1. rhombohedral manganese selenophosphate (space group R-3): BLYP (remark: it relaxed far from the starting structure) formation energy -0.27 eV per atom
2. wurtzite AlN (space group P63mc): HSEsol (remark: the highest of several in any direction) zone-centre longitudinal optic mode frequency 940 1/cm; vs measured: zone-centre LO phonon = 893 cm⁻¹ (wurtzite, A1)
3. fluorite cadmium difluoride (space group Fm-3m): HSEsol TO(Γ) frequency 222 1/cm; vs measured: zone-centre TO phonon = 209 cm⁻¹ (fluorite, 298 K)
4. B2 ScRh: revPBE+D3 formation energy -1.06 eV per atom; vs measured: formation enthalpy = -189 kJ/mol (powder, direct synthesis calorimetry)
5. trigonal BaCu2GeS4 (space group P3121): vdW-DF3-opt2 average volume per atom 21.5 Å3/atom; vs measured: BaCu2GeS4 (P31): volume = 21.65 Å³/atom (diffraction)
6. orthorhombic LaAu (space group Pnma): DFT (LDA) formation energy -0.80 eV per atom
7. BaNiF4 (space group Cmc21): r2SCAN+D4 formation energy -3.26 eV per atom
8. LaNi12B6 (space group Cmc21): DFT-PBE longitudinal sound velocity 6.42 km/s, shear wave velocity 3.50 km/s, Debye temp. 531 K
9. CsCl-type caesium bromide (space group Pm-3m): DFT (r2SCAN) bulk elastic modulus 16 GPa; vs measured: bulk modulus = 15.92 GPa
10. hashemite (barium chromate(VI)), on the r2SCAN structure: HSE06 with spin-orbit coupling calculated smallest direct band-gap energy Eg,dir 4.41 eV; vs measured: band gap = 2.63 eV
11. cubic dimagnesium plumbide (space group Fm-3m): rVV10 bulk elastic modulus 33 GPa; vs measured: bulk modulus = 38.6 GPa (Voigt average from measured stiffnesses)
12. zinc-blende manganous sulfide: DFT (LDA) average volume per atom 14.4 Å3/atom; vs measured: volume = 21.95 Å³/atom (diffraction)
13. monoclinic KCu3S2 (space group C2/m): r2SCAN0 calculated smallest direct band-gap energy Eg,dir 2.53 eV; vs measured: band gap = 1.46 eV (powder, UV-vis absorption)
14. ceria (ceric oxide): r2SCAN0 bulk elastic modulus 219 GPa; vs measured: bulk modulus = 220 GPa (fluorite)
15. chalcopyrite ZnSnP2 (space group I-42d): HSEsol highest zone-center phonon frequency with LO-TO splitting 374 1/cm
16. orthorhombic TlHgCl3 (space group Pnma): vdW-DF3-opt2 unit cell dimension a 8.992 angstrom, b-axis length 4.296 angstrom, c-axis length 14.080 angstrom; vs measured: a = 9.16, b = 4.355, c = 14.04 Å (powder X-ray diffraction, on the paper's own axes)
17. orthorhombic mercury(II) sulfate (space group Pmn21): vdW-DF3-opt2 formation energy -1.10 eV per atom; vs measured: formation enthalpy = -704.17 kJ/mol (298 K)
18. monoclinic CsSbS2 (space group P21/c): LAK calculated smallest direct band-gap energy Eg,dir 2.37 eV
19. ScPd (space group Pm-3m): DFT (r2SCAN) average volume per atom 17.9 Å3/atom; vs measured: volume = 17.69 Å³/atom (diffraction)
20. orthorhombic dicalcium germanide: LAK unit cell dimension a 7.667 angstrom, b-axis length 4.858 angstrom, c-axis length 9.053 angstrom; vs measured: a = 7.734, b = 4.834, c = 9.069 Å (diffraction, on the paper's own axes)
21. hexagonal niobium disilicide: DFT-PBEsol formation energy -0.66 eV per atom; vs measured: formation enthalpy = -32.1 kcal/mol (298 K)
22. rock-salt AgCl (space group Fm-3m): DFT (r2SCAN) unit cell dimension a 5.545 angstrom; vs measured: a = 5.549 Å (chlorargyrite, rock salt, 299 K, X-ray diffraction)
23. rock-salt europium monoselenide (space group Fm-3m): DFT (r2SCAN) (remark: without LO-TO splitting) maximum zone-center phonon frequency (no LO-TO splitting) 134 1/cm; vs measured: zone-centre TO phonon = 127.8 cm⁻¹ (cubic, 300 K, IR measurement)
24. TlAsS2 (space group P21/c): DFT (r2SCAN) unit cell dimension a 6.207 angstrom, b-axis length 11.491 angstrom, c-axis length 12.595 angstrom, beta 104.85 degrees
25. α-stannous selenide: DFT-PBE elastic stiffness c33 28.3 GPa, elastic stiffness c44 28.2 GPa, elastic stiffness c66 11.5 GPa
26. skutterudite cobalt triantimonide: revPBE+D3 longitudinal sound velocity 4.83 km/s, shear wave velocity 2.86 km/s, Debye temp. 333 K; vs measured: longitudinal speed of sound = 4623 m/s (skutterudite, 298 K), transverse speed of sound = 2788 m/s, Debye temperature = 307 K (skutterudite, 298 K, from elastic constants, 99.5% dense)
27. trirutile cobalt(II) antimonate: DFT (r2SCAN) μ_spin(Co) 2.57 μB; vs measured: ordered moment = 3.3 μB (powder, for Co, neutron diffraction)
28. Ba2YbTaO6 (space group Fm-3m): r2SCAN0 total magnetic moment per atom 0.10 μ_B/atom
29. monoclinic BaGa2Ge2O8 (space group P21/c): HSEsol (remark: of the electrons alone, at long wavelengths) n 1.66, refractive index anisotropy (Δn) 0.0217
30. double perovskite barium magnesium tungstate (space group Fm-3m): r2SCAN+D4 calculated smallest direct band-gap energy Eg,dir 3.39 eV
31. Ti4Ni2O (space group Fd-3m): LAK unit cell dimension a 11.431 angstrom; vs measured: a = 11.3 Å (E9_3)
32. cubic AuGa2 (space group Fm-3m): MS2 average volume per atom 18.6 Å3/atom; vs measured: volume = 18.57 Å³/atom (diffraction)